fergusonite YNbO4 [C2/c], (110) surface, 9.6 Å film
functional: optB88-vdW
remark: doubtful: it includes the strain energy of another functional's geometry
E_surf: 1.38 J m-2

trigonal GaInPAs [P3m1], (11-20) slab, 6.1 Å slab
functional: HSEsol
calculated minimum direct band gap: 1.874 eV

tetragonal CrW2NbP2 [P4mm], (1 1 0) slab, 4.5 Å slab
functional: r²SCAN
remark: doubtful
E_surf: 1.75 J m-2

orthorhombic Au2Cs2I5Br [Fmm2]
functional: PBE
m_h* (harmonic average over directions): 0.242 m_0
CsAuBr3–CsAuI3 mixing energy (I4/mmm endmembers as reference): 2.245 meV atom⁻¹

rhombohedral AlGa5As6 [R3], S atom occupying an As lattice site (site 3 of 4), 1/12 substitution
functional: PBE
calculated gap between the highest occupied and lowest unoccupied levels: 0.000 eV

theta-CuAl2, neutral Al on the Cu site, 24-atom cell, Al-rich growth conditions
functional: PET-OMat-S (machine-learned potential)
energy of formation: 0.26 eV

scheelite HfGeO4, (0 0 1) slab, 5.3 Å slab
functional: r²SCAN
E_surf: 1.15 J m-2

orthorhombic CdPbSe2 [Pmn2_1]
functional: PBEsol
lowest ω_opt(Γ) (< 0 if imaginary): 31.98 cm⁻¹

Li2TaNbO6 [R3], Zr substituting for Ta, 1 in 4
functional: WC
total spin magnetic moment of the cell: 0.995 Bohr magnetons
largest atomic spin magnetic moment: 0.091 Bohr magnetons

orthorhombic Zn4AgNi3 [Cmmm], (0 1 0) slab, 6.0 Å slab
functional: PBE
density of electronic states g(E) within roughly 0.2 eV on either side of the Fermi level: 0.526 states/eV per atom

rhombohedral CrCuS2 [R3m]
functional: PBEsol
cell parameter a: 3.462 angstrom
cell length c: 18.13 angstrom
experimental value: a = 3.48, c = 18.689 Å (layered rhombohedral, ordered, hexagonal setting, powder X-ray diffraction)

HfZrO4 [P21], (100) surface, 5.0 Å film
functional: PBEsol
E_surf: 1.70 J m-2

Ga5AlTe3Se3, atomically thin sheet
functional: HSEsol
calculated energy band gap: 2.14 eV

Bi3SbTe6, neutral Te vacancy (site 1 of 6) in a sheet, 20-atom cell
functional: optB88-vdW
electron affinity χ: 4.56 eV

triclinic ordered BaSe0.5S1.5 [P1]
functional: PBE
m_h* (harmonic average over directions): 1.316 m_0
Voigt–Reuss–Hill shear modulus: 13.23 GPa
Hill-averaged Young's modulus: 35.10 GPa
max. Γ phonon freq. (computed cell): 454.5 cm⁻¹
BaS2–BaSe2 mixing energy (C2/c endmembers as reference): 10.44 meV atom⁻¹
Poisson's ratio from the Hill-averaged bulk and shear moduli: 0.326

tetragonal Al3As2Sb [I-4m2], neutral Al on the Sb site, 30-atom simulation cell, with respect to the elemental phases
functional: PBEsol
energy of formation: 2.50 eV

B2 FeCo
functional: LDA
density of electronic states g(E) within roughly 0.2 eV on either side of the Fermi level: 0.846 states/eV per atom
average band velocity magnitude at E_F: 3.022 10⁵ m/s
spin polarization near the Fermi level: -66.07 %
largest atomic spin magnetic moment: 2.677 Bohr magnetons
experimental value: ordered moment = 2.9 μB (for Fe, ordered alloy, neutron diffraction and magnetometer)

Rh [Fm-3m], Fe substituting for Rh, 3.7% Fe
functional: PBEsol
density of electronic states g(E) within roughly 0.4 eV on either side of the Fermi level: 1.339 states/eV per atom
spin polarization near the Fermi level: 5.77 %
total spin magnetic moment of the cell: 2.114 Bohr magnetons
largest atomic spin magnetic moment: 2.722 Bohr magnetons

hexagonal CrWS4 [P-6m2], neutral S vacancy (next to 3 Cr), 24-atom simulation cell, with respect to the elemental phases
functional: MACE-MPA-0 (machine-learned potential)
remark: doubtful: it includes the strain energy of another functional's geometry
energy of formation: 0.89 eV

InGaSe2 [P3m1], sheet, 2 layers
functional: PBE+D3
calculated minimum direct band gap: 1.078 eV

tetragonal Sr2AsH [P4/mmm]
functional: PBEsol
cell parameter a: 5.024 angstrom
cell length c: 4.036 angstrom

WTe2 [Pmn21], sheet, 1 layer
functional: LDA
remark: doubtful: it includes the strain energy of another functional's geometry
formation energy per atom: -0.07 eV atom⁻¹

orthorhombic Ga4CaBaO8 [Imm2], neutral H interstitial, 28-atom simulation cell, with respect to the elemental phases
functional: rSCAN
remark: doubtful: it includes the strain energy of another functional's geometry
energy of formation: 2.08 eV

NbWSe4 [Cm], sheet, 2 layers
functional: PBE+D3(BJ)
energy of cleavage: 0.65 J m-2